r2SCAN0 gives Cs2Sb (space group No. 62) a theoretical band gap of 1.53 eV.
HSEsol gives rock-salt LaSb (space group Fm-3m) a theoretical band gap of 0.00 eV. As measured, LaSb (Fm-3m) has a band gap of 0 eV (NaCl type, a metal, no gap).
DFT (LDA) predicts that RbCuZrSe3 (space group Cmcm) has a theoretical band gap of 0.09 eV. In the lab, it shows a band gap of 0.95 eV (diffuse reflectance).
r2SCAN, corrected for spin-orbit coupling gives Pb4V2O4(Se2O5)(SeO3)4 (space group No. 43) a theoretical band gap of 2.52 eV.
r2SCAN+D4 gives 2H-MoSe2 (space group P63/mmc) a theoretical band gap of 1.00 eV. In the lab, MoSe2 (P63/mmc) shows a band gap of 1.1 eV (n-type).
r2SCANh gives calcite-type iron(III) borate a theoretical band gap of 3.13 eV.
HSE06, corrected for spin-orbit coupling predicts that La3Te4 (space group No. 220) has a theoretical band gap of 0.00 eV.
hybrid DFT (HSE06) predicts that NaYbP2S6 (space group P-1) (on the r2SCAN structure) has a theoretical band gap of 1.39 eV.
an optimally tuned hybrid with spin-orbit coupling gives cadmium tin diphosphide chalcopyrite (on the r2SCAN+rVV10 structure) a theoretical band gap of 1.14 eV. In experiments on it, the band gap is 1.17 eV (chalcopyrite, 298 K, direct).
RPBE predicts that B20 MnSi (space group P213) has a theoretical band gap of 0.00 eV. When it is measured, the band gap is 0 eV (a metal, no gap).
r2SCAN+D3 gives disodium hexatitanate (space group No. 12) a theoretical band gap of 3.49 eV. In the lab, it shows a band gap of 3.5 eV (powder).
DFT (PBEsol) gives K3SmAs2S8 (space group No. 15) (remark: 4f levels left out) a theoretical band gap of 1.62 eV. As measured, it has a band gap of 2.2 eV (UV/vis/NIR spectroscopy).